First-principles data

At the DFT-PBEsol level, layered hexagonal (held flat) Al0.67Sc0.33N with Ga on 8.33% of the cation sites (clamped to the wurtzite phase's (0001) plane at +3% biaxial strain, one quasi-random Al28Sc16Ga4N48 cell) (remark: not checked against measurements) shows a lattice constant a of 3.369 Å and a lattice constant c of 4.375 Å. According to DFT-PBEsol, rs-Ga0.75Sc0.25N with 50 cation% Al (stress-free, one quasi-random Al24Sc12Ga12N48 cell) has a lattice constant a of 4.213 Å. At the DFT-PBEsol level, orthorhombic Pca2₁ ZrO2 with Ce on 12.5% of cation sites, the dopants ordered in consecutive neighbouring cation planes perpendicular to the polar phase's b axis (stress-free, Zr28Ce4O64 cell) shows a lattice constant a of 5.285 Å, a lattice constant b of 5.104 Å and a lattice constant c of 5.130 Å. According to RPBE, the rhodium boride RhB (space group P63/mmc) has a lattice constant a of 3.3929 Å and a lattice constant c of 4.1726 Å. As measured, it has a = 3.309, c = 4.224 Å (hexagonal). At the r2SCAN+rVV10 level, Pca2₁ ZrO2 with In on 12.5% and Ta on 12.5% of the cation sites (stress-free, one quasi-random Zr24In4Ta4O64 cell) (remark: not checked against measurements) shows a lattice constant a of 5.267 Å, a lattice constant b of 5.041 Å and a lattice constant c of 5.077 Å. According to hybrid DFT (HSE06), Pca2₁ ZrO2 with Sc on 6.25% and Mo on 3.12% of the cation sites (stress-free, one quasi-random Zr29Sc2MoO64 cell) (remark: not checked against measurements) has a lattice constant a of 5.291 Å, a lattice constant b of 5.050 Å and a lattice constant c of 5.082 Å. According to r2SCAN+rVV10, (Mg, Zr) co-doped layered hexagonal GaN with 8.33% Mg and 8.33% Zr on the cation sites, layers held flat (stress-free, one quasi-random Ga40Mg4Zr4N48 cell) (remark: not checked against measurements) has a lattice constant a of 3.363 Å and a lattice constant c of 4.662 Å. At the DFT-PBEsol level, (Zn, Zr) co-doped layered hexagonal GaN with 25% Zn and 25% Zr on the cation sites, layers held flat (stress-free, one quasi-random Ga24Zn12Zr12N48 cell) (remark: not checked against measurements) shows a lattice constant a of 3.447 Å and a lattice constant c of 4.678 Å. According to RPBE, LiMgPdSn (space group F-43m) has a lattice constant a of 6.584 Å. In the lab, LiMgPdSn (F-43m) shows a = 6.412 Å (powder X-ray diffraction). According to DFT (r2SCAN), Ba (space group Cmcm) (axes a < c < b) (remark: the structure isn't fully relaxed; the lattice has imaginary phonons at 295 K in one or more functionals) has a lattice constant a of 4.427 Å, a lattice constant b of 8.010 Å and a lattice constant c of 7.466 Å. According to DFT (LDA), (Sr, Ta) co-doped anatase TiO2 (1 Sr_Ti + 2 Ta_Ti in 8 f.u.) (lowest arrangement found, stress-free, space group P1, the ideal anatase cell's axes a ≤ b) (remark: not checked against measurements) has a lattice constant a of 3.737 Å, a lattice constant b of 3.775 Å, a lattice constant c of 10.495 Å, a volume per formula unit of 36.99 Å³ and a largest deviation of a cell angle from 90° of 1.6 degrees. At the r2SCAN+rVV10 level, indium-doped wurtzite GaN (8.33% of cation sites) ((0001) film at 0% biaxial strain, one quasi-random Ga44In4N48 cell) (remark: not checked against measurements) shows a lattice constant a of 3.207 Å and a lattice constant c of 5.217 Å.